DFT results

| formula | symmetry | system | lab value | method | calculated smallest direct gap [eV] |
|---|---|---|---|---|---|
| GaS (gallium sulfide) | R-3m | uniaxial strain ε = -1% along [1-100] | GaS (3-layer polytype, R-3m): band gap 2.55 eV (film, room-temperature photoluminescence) | r²SCAN | 2.003 |